DFT-PBEsol gives cubic SrZrO3 (space group Pm-3m) a lowest zone-center optical phonon frequency (negative if imaginary) of -79.63 1/cm, an ε∞ (isotropic average) of 4.640, an isotropically averaged refractive index n(λ → ∞) of 2.154 and an optical birefringence (extraordinary minus ordinary) of 0.000.
DFT-PBEsol gives Sc2InGaSe6 (space group No. 146) (remark: doubtful) a harmonic mean of the directional hole effective masses of 0.663 m_e.
SevenNet-l3i5 (machine-learned potential) predicts that TiMoN2 (space group P3m1) has a c44 of 25.58 GPa, a Poisson's ratio (Hill) of 0.421, a vL (polycrystal) of 7.004 km s⁻¹, a shear sound speed (polycrystalline) of 2.587 km s⁻¹ and an elastic Debye temperature θD of 380.2 K.
DFT-PBEsol predicts that CrFe2 (space group No. 69) (biaxially strained by +0.5% in the (001) plane) has a density of states within about 0.4 eV of the Fermi energy of 0.986 states/eV per atom, a highest spin magnetic moment among all atomic sites of 1.997 μB, an E_strained − E_unstrained of 0.755 meV atom⁻¹ and an average in-plane normal stress (+ tensile, − compressive) of 2.244 GPa.
PBE+D3(BJ) gives SbNbC2 (space group No. 186) an E_f of 0.73 eV per atom.
DFT-PBE predicts that V6SnSb (space group No. 200) has a lowest zone-center optical phonon frequency (negative if imaginary) of 98.22 1/cm.
DFT (r2SCAN) predicts that InAlP2 (space group P3m1) (on the lattice of InGaP2) has a me* of 0.38 m_e.
DFT (LDA) gives RhNiCu (space group No. 107) (remark: doubtful) an E_f of 0.09 eV per atom.
PBE+U predicts that Co4CrSiO8 (space group No. 5) has an E_f of -1.83 eV per atom.
DFT (LDA) predicts that Sr2BiTaO6 (space group No. 87) has an E_f of -2.84 eV per atom.
DFT-PBE gives Mn6GaBi (space group No. 187) an a-axis length of 5.419 Å, a cell parameter along the c axis of 4.271 Å, a D_calc of 9.299 g/cm3 and an average nearest-neighbor distance of 2.534 Å.
DFT-PBEsol gives ScBi2AlO6 (space group R3) a D_calc of 7.493 g/cm3, an average nearest-neighbor distance of 2.032 Å, an a-axis length of 5.581 Å, a cell parameter along the c axis of 14.44 Å and an average of the 6 shortest interatomic distances from the Bi site of 2.396 Å.
rev-vdW-DF2 predicts that CrFeCl4 (space group No. 8) (biaxially strained by -2.4% in the (001) plane) has an average volume per atom of 20.4 Å³/atom.
In the lab, NiAl (Pm-3m) shows a volume of 11.96 Å³/atom (diffraction). DFT-PBEsol predicts that B2 NiAl (space group No. 221) has an average volume per atom of 11.8 Å³/atom.
r²SCAN+rVV10 predicts that Hf2ZrTiS8 (space group No. 10) (remark: doubtful) has a me* of 0.77 m_e.
SevenNet-0+D3(BJ) (machine-learned potential) predicts that HfTi2VO8 (space group No. 8) (biaxially strained by +1.5% in the (001) plane) has an average volume per atom of 12.9 Å³/atom.
optB88-vdW predicts that rock-salt LaAs (+0.5% axial strain in the [110] direction) (remark: doubtful) has a density of states within about 0.2 eV of the Fermi energy of 0.102 states/eV per atom.
revTPSS gives Mn3Co3Ga2 (space group No. 115) a density of states within about 0.2 eV of the Fermi energy of 0.794 states/eV per atom, an electron spin polarization in an energy window around EF of 2.40 % and a highest spin magnetic moment among all atomic sites of 2.987 μB.
PBE0 predicts that GeIn3SbSe7 (space group No. 156) has a calculated minimum direct band gap of 1.555 eV.
DFT (r2SCAN) gives AgNbO3 (space group No. 227) (remark: doubtful) a harmonic mean of the directional hole effective masses of 1.091 m_e.
DFT-PBE predicts that CuBiO2 (space group No. 99) (external pressure of 4 GPa) has a density of states within about 0.2 eV of the Fermi energy of 0.189 states/eV per atom and an average vF of 5.241 10⁵ m/s.
PBE0 predicts that CdHg5S6 (space group No. 6) (biaxially strained by -2.25% in the (001) plane) (remark: doubtful: it includes the strain energy of another functional's geometry) has an E_strained − E_unstrained of 0.785 meV atom⁻¹.
DFT-PBEsol gives Ag2In2IClBr2 (space group P4mm) an average volume per atom of 33.1 Å³/atom.
DFT-PBE gives Y2Sc3N5 (space group No. 12) (strained +2.4% in shear between [001] and [010]) an E_strained − E_unstrained of 3.037 meV atom⁻¹ and a shear stress component of 3.152 GPa.